Simulation summary

With r²SCAN, we obtain for NiPt3 in R-3m, #166 a volume of 14.4 Å^3/atom.
In experiments on YAlO3 (P63/mmc), the volume is 12.34 Å³/atom (diffraction). With SevenNet-0 (machine-learned potential), we obtain for YAP (yttrium orthoaluminate) a volume of 10.5 Å^3/atom.